Calculated properties

Crystal	Space group	System	observed	Theory	Remark	Result
La3Cu2Ge4	C2/m	+2.4% [100] uniaxial strain, lateral dimensions fixed	-	r²SCAN	-	mean nearest-neighbour distance 2.668 Å; shortest La nearest-neighbour distance 3.219 Å; longest La bond length in the first coordination shell 3.453 Å
CaRuCuSi2	I-4m2	-	-	PET-OMat-S (machine-learned potential)	-	bulk modulus B0 104 GPa
Fe6In2SnSb	P-6m2	fixed Pd6In2SnSb cell	-	PBEsol+DMFT	-	highest long-lived on-site d-electron moment in the paramagnetic (PM) phase 2.506 μB; max. d-shell μ_inst 2.716 μB
Zr7Mn2	C2/m	-	-	PET-OMat-S (machine-learned potential)	without LO-TO splitting	highest-frequency Γ mode without LO–TO splitting 210 cm-1
PtCoNi2B4	Pm	-	-	r²SCAN	-	N(E) within ~0.2 eV of EF 0.469 states/eV per atom
Ba3Si2Ge2	Immm	-	-	PET-MAD-S 1.6 (machine-learned potential)	-	ΔHf -0.60 eV per atom
TaNbSe	P4mm	-	-	r2SCAN+D3(BJ)	-	ρ_calc 10.43 g/cm^3; mean nearest-neighbour distance 2.714 Å; unit-cell parameter a 3.374 Å; length of lattice vector c 9.867 Å; mean distance d_avg of the 5 nearest atoms from the Se site 2.693 Å
cubic BaNbO3	-	biaxially strained by +1% in the (110) plane	-	LDA	-	calculated band gap 0.00 eV
C10H6N4O4	Fmmm	-	volume 9.86 Å³/atom (293 K, diffraction)	HSE06+D3(BJ)	-	average volume per atom 9.7 Å³ per atom
AgRhSe2	R-3m	-	-	PBEsol	-	average volume per atom 18.7 Å³ per atom
cesium trichlorovanadate(II)	P6_3/mmc	biaxially strained by +1% in the (0001) plane	-	PET-OMat-S (machine-learned potential)	-	elastic strain energy 0.499 meV per atom; avg. in-plane stress (+ = tension) 0.267 GPa
Hf2CrNi	P4/mmm	-	-	PBEsol	-	ΔHf -0.16 eV per atom
Mn3Pd3Pt2Ni2	P4mm	-	-	PBEsol	-	average volume per atom 13.5 Å³ per atom
PbZn5S5Se	P3m1	-	-	PET-OMAD-S (machine-learned potential)	-	ΔHf -0.68 eV per atom
Ta4AuC2Bi	P-6m2	-	-	optB88-vdW	-	N(E) within ~0.2 eV of EF 0.356 states/eV per atom
Cd7Se6Te	R3m	-	-	MACE-MPA-0 (machine-learned potential)	-	average volume per atom 31.2 Å³ per atom
Na2BrI	-	freestanding sheet	-	r²SCAN	doubtful	E_vac − E_VBM 6.45 eV
GaInS2	R-3m	-	-	PET-MAD-S 1.6 (machine-learned potential)	-	bulk modulus B0 56 GPa
Zr3MoC4	R-3m	-	-	r²SCAN	-	ΔHf -0.80 eV per atom
1T-VTe2	P-3m1	-1.5% biaxial strain in the (0001) plane	-	r2SCAN+rVV10	-	N(E) within ~0.2 eV of EF 0.676 states/eV per atom; average Fermi velocity 2.297 10⁵ m/s; spin polarisation of the electronic states near the Fermi level 74.78 %; largest local spin magnetic moment μ_spin 1.599 μB
Zr2FePd	P4/mmm	spins 120° spiral	-	WC	-	N(E) within ~0.4 eV of EF 1.028 states/eV per atom
MgIr2CoC	P4/mmm	-	-	HSE06	-	largest local spin magnetic moment μ_spin 2.038 μB
I3F	Cmc2_1	-	-	rev-vdW-DF2	-	average volume per atom 35.4 Å³ per atom
Mg4CuS5	Immm	-	-	r²SCAN	-	average volume per atom 17.0 Å³ per atom
C3H12AlN	R3m	-	-	HSE06+D3	-	unit-cell parameter a 9.161 Å; length of lattice vector c 6.566 Å; ρ_calc 0.930 g/cm^3; mean nearest-neighbour distance 1.233 Å; shortest C nearest-neighbour distance 1.090 Å; longest C bond length in the first coordination shell 1.093 Å
Sn4PbSi3	Amm2	-	-	r²SCAN	-	N(E) within ~0.2 eV of EF 0.062 states/eV per atom
SrPtSn2	Cmcm	-	-	PET-MAD-S 1.6 (machine-learned potential)	-	ΔHf -0.81 eV per atom
Hf2CN	P4/mmm	-	-	r²SCAN	-	N(E) within ~0.4 eV of EF 0.196 states/eV per atom; total-energy difference E − E(ordered Pmm2) 0.441 meV per atom
Ag2AlGaSe4	I-4	-	-	PET-OMAD-S (machine-learned potential)	-	modulus of rigidity (Hill average) 13.98 GPa; Young's modulus E in the Hill approximation 38.83 GPa; C11 74.01 GPa; C12 53.81 GPa; C13 50.11 GPa; C33 67.20 GPa
Rb2TlLuCl6	P4/mmm	-	-	PBEsol	-	ΔHf -1.78 eV per atom
Fe7Pt	I4/mmm	-	-	vdW-DF2	-	N(E) within ~0.2 eV of EF 0.692 states/eV per atom; spin polarisation of the electronic states near the Fermi level -35.61 %; largest local spin magnetic moment μ_spin 2.685 μB
triple perovskite barium cobalt niobate	-	strained +4.5% in shear between [0001] and [11-20]	unstrained Ba3CoNb2O9 (P-3m1): ordered moment 0.97 μB (for Co, 0.24 K, neutron powder diffraction)	GAM	-	N(E) within ~0.4 eV of EF 0.229 states/eV per atom; spin polarisation of the electronic states near the Fermi level -99.97 %; largest local spin magnetic moment μ_spin 2.620 μB